According to r2SCAN+rVV10, ZrNbCN (P4/mmm) (under biaxial strain of +1% in the (001) plane) has a density of states within about 0.2 eV of the Fermi level of 0.357 states/eV per atom and a mean Fermi velocity of 8.025 10⁵ m/s. At the DFT-PBEsol level, L21 LaAg₂In (under biaxial strain of +2.25% in the (110) plane) shows a density of states within about 0.2 eV of the Fermi level of 0.429 states/eV per atom, a mean Fermi velocity of 5.801 10⁵ m/s, an energy relative to the unstrained cell of 7.808 meV/atom and a mean in-plane stress, positive in tension of 2.278 GPa. At the DFT-r2SCAN level, VMoN₂ (P-6m2) ((0001)-plane biaxial strain: -1.5%, cell clamped out of plane) shows a density of states within about 0.2 eV of the Fermi level of 0.499 states/eV per atom, an energy relative to the unstrained cell of 11.14 meV/atom and a mean in-plane stress, positive in tension of -12.84 GPa. At the DFT-PBEsol level, FeCo₂Ni (P4/mmm) shows a density of states within about 0.2 eV of the Fermi level of 0.915 states/eV per atom, a mean Fermi velocity of 3.049 10⁵ m/s, a spin polarisation near the Fermi level of -58.21 % and a largest spin moment on one atom of 2.602 μB. At the WC level, ordered InP₀.₅Sb₀.₅ (P4/mmm) shows a density of states within about 0.2 eV of the Fermi level of 0.570 states/eV per atom and a mean Fermi velocity of 7.581 10⁵ m/s. In experiments on CuCl2 (C2/m), the ordered moment is 0.5 μB (for Cu, at 2 K, by neutron diffraction, on a powder). At the DFT (LDA) level, CuCl₂ (Pnnm) (under biaxial strain of -2% in the (010) plane) shows a density of states within about 0.2 eV of the Fermi level of 0.913 states/eV per atom and a largest spin moment on one atom of 0.000 μB. According to DFT-PBEsol, B2 ScAl (under biaxial strain of -1.5% in the (001) plane) has a density of states within about 0.2 eV of the Fermi level of 0.409 states/eV per atom, a mean Fermi velocity of 4.437 10⁵ m/s, an energy relative to the unstrained cell of 1.622 meV/atom and a mean in-plane stress, positive in tension of -0.882 GPa. Measurements on CoNi (alloy, Fm-3m) find an ordered moment of 1.8 μB (for Co, neutron diffuse scattering). According to WC, CoNi (P4/mmm) has a density of states within about 0.2 eV of the Fermi level of 1.169 states/eV per atom, a spin polarisation near the Fermi level of -71.71 % and a largest spin moment on one atom of 1.672 μB. According to DFT-r2SCAN, InHgO (P4/mmm) has a density of states within about 0.2 eV of the Fermi level of 0.341 states/eV per atom and a mean Fermi velocity of 7.855 10⁵ m/s. At the DFT-r2SCAN level, rock-salt TmAs (Fm-3m) (remark: doubtful) shows a density of states within about 0.2 eV of the Fermi level of 2.537 states/eV per atom. In the lab, MnTe (P63/mmc) shows an ordered moment of 5 μB (NiAs type, for Mn). At the WC+SOC level, MnTe (P6₃/mmc) shows a density of states within about 0.2 eV of the Fermi level of 0.417 states/eV per atom, a mean Fermi velocity of 2.949 10⁵ m/s and a largest spin moment on one atom of 3.759 μB. According to DFT-PBEsol, Ni₈CO (P4/mmm) (uniaxial strain ∥ [001]: +1%) has a density of states within about 0.2 eV of the Fermi level of 1.350 states/eV per atom, a spin polarisation near the Fermi level of -42.34 %, a largest spin moment on one atom of 0.649 μB, an energy relative to the unstrained cell of 0.981 meV/atom and a uniaxial stress, positive in tension of 2.955 GPa. According to DFT-PBE, SrHfZn₂ (P4/mmm) (uniaxial strain ∥ [001]: -1%) has a density of states within about 0.2 eV of the Fermi level of 0.635 states/eV per atom, an energy relative to the unstrained cell of 0.476 meV/atom and a uniaxial stress, positive in tension of -0.547 GPa. According to DFT-PBEsol, LuFeBC (P4mm) (at the lattice parameters of ScFeBC) has a density of states within about 0.2 eV of the Fermi level of 0.561 states/eV per atom, a spin polarisation near the Fermi level of -46.76 % and a largest spin moment on one atom of 1.302 μB. At the DFT-r2SCAN level, Ru2B3 (P63/mmc) shows a density of states within about 0.2 eV of the Fermi level of 0.192 states/eV per atom. At the DFT-PBEsol level, TiSi (Cmmm) shows a density of states within about 0.2 eV of the Fermi level of 0.568 states/eV per atom and a mean Fermi velocity of 4.436 10⁵ m/s. At the DFT-r2SCAN level, Al2InGaSe6 (P-3m1) shows a density of states within about 0.2 eV of the Fermi level of 0.369 states/eV per atom. At the DFT-PBE level, fcc Cu (under 2.5 GPa pressure) shows a density of states within about 0.2 eV of the Fermi level of 0.295 states/eV per atom and a mean Fermi velocity of 10.95 10⁵ m/s. At the WC level, Ba₂RuSnO₆ (C2/m) (at the lattice parameters of Sr₂RuSnO₆) shows a density of states within about 0.2 eV of the Fermi level of 0.420 states/eV per atom, a spin polarisation near the Fermi level of -95.17 % and a largest spin moment on one atom of 1.333 μB. According to DFT-PBE, HfNbTiN₃ (Imm2) has a density of states within about 0.2 eV of the Fermi level of 0.356 states/eV per atom. At the DFT-PBE level, Pd₃Sn (Pmmn) shows a density of states within about 0.2 eV of the Fermi level of 0.366 states/eV per atom. At the r2SCAN+rVV10 level, Mn5FeSn2 (Amm2) (on the lattice of Mn5FeGe2) shows a density of states within about 0.2 eV of the Fermi level of 0.695 states/eV per atom, a spin polarisation near the Fermi level of -31.05 % and a largest spin moment on one atom of 3.335 μB. At the DFT (LDA) level, Fe₃Co (Cmmm) shows a density of states within about 0.2 eV of the Fermi level of 1.097 states/eV per atom, a mean Fermi velocity of 2.857 10⁵ m/s, a spin polarisation near the Fermi level of -6.08 % and a largest spin moment on one atom of 2.323 μB. At the DFT-PBE level, P₄As (I4/mmm) shows a density of states within about 0.2 eV of the Fermi level of 0.371 states/eV per atom. According to DFT-PBE, Sb₂FeNiS₂ (Pm) (remark: doubtful) has a density of states within about 0.2 eV of the Fermi level of 0.681 states/eV per atom. According to DFT-PBE, IrNi₃Ge₂Si₂ (Pm) (under biaxial strain of +4.5% in the (100) plane) has a density of states within about 0.2 eV of the Fermi level of 0.384 states/eV per atom, an energy relative to the unstrained cell of 32.34 meV/atom and a mean in-plane stress, positive in tension of 7.684 GPa. According to DFT-PBE, PtAuZn₂Ge₂ (R3m) has a density of states within about 0.2 eV of the Fermi level of 0.348 states/eV per atom. At the rSCAN level, B2 AgMg (Pm-3m) (on the lattice of AgCd) shows a density of states within about 0.2 eV of the Fermi level of 0.283 states/eV per atom and a mean Fermi velocity of 13.27 10⁵ m/s. At the DFT-PBE level, TaVS₅ (I4mm) (under 6 GPa pressure) shows a density of states within about 0.2 eV of the Fermi level of 0.509 states/eV per atom. As measured, NaNiO2 (C2/m) has an ordered moment of 1 μB (monoclinic Jahn-Teller distorted layered structure, powder, for Ni, neutron diffraction). At the DFT-PBEsol level, O'3-NaNiO₂ (C2/m) shows a density of states within about 0.2 eV of the Fermi level of 0.251 states/eV per atom, a mean Fermi velocity of 1.375 10⁵ m/s, a spin polarisation near the Fermi level of 87.06 % and a largest spin moment on one atom of 0.701 μB. Experimentally, Pb (Fm-3m) has a plasma energy of 7.36 eV (Drude fit by eye to infrared optical constants). At the DFT-PBE level, Pb (Fm-3m) shows a density of states within about 0.2 eV of the Fermi level of 0.519 states/eV per atom, a mean Fermi velocity of 13.58 10⁵ m/s, a Drude plasma energy (mean over directions) of 8.944 eV and a resistivity times mean free path, ρλ (mean over directions) of 8.488 10⁻¹⁶ Ω m². At the SCAN level, cubic perovskite SrNbO₃ (Pm-3m) shows a density of states within about 0.2 eV of the Fermi level of 0.248 states/eV per atom.